DFT results

## hexagonal Nb6AlSiC4 (space group P-6m2)
revPBE results
V/N: 13.4 Å3/atom

## monoclinic HfZrSe2Te2 (space group P2/m)
rev-vdW-DF2 results
V/N: 27.7 Å3/atom

## orthorhombic intermetallic Fe3Co2Ni (space group Cmmm)
PET-OMat-S (machine-learned potential) results
V/N: 11.4 Å3/atom

## tetragonal intermetallic BaMnZn2 (space group P4/mmm), opposite spins on successive (100) layers
GGA-PBE results
V/N: 22.1 Å3/atom

## tetragonal In2BAlN4 (space group I-4), biaxially strained by -1% in the (001) plane
PBE+D4 results
V/N: 11.1 Å3/atom

## monoclinic GeSi3C3Sn (space group Pm), biaxially strained by -0.8% in the (010) plane
LDA results
V/N: 13.5 Å3/atom

## tetragonal intermetallic FeRuCo3Ni3 (space group P-4m2)
MACE-MPA-0 (machine-learned potential) results
V/N: 11.5 Å3/atom

## bcc Li
PBEsol+SOC results
V/N: 20.5 Å3/atom
measured: volume 21.61 Å³/atom (293 K, diffraction)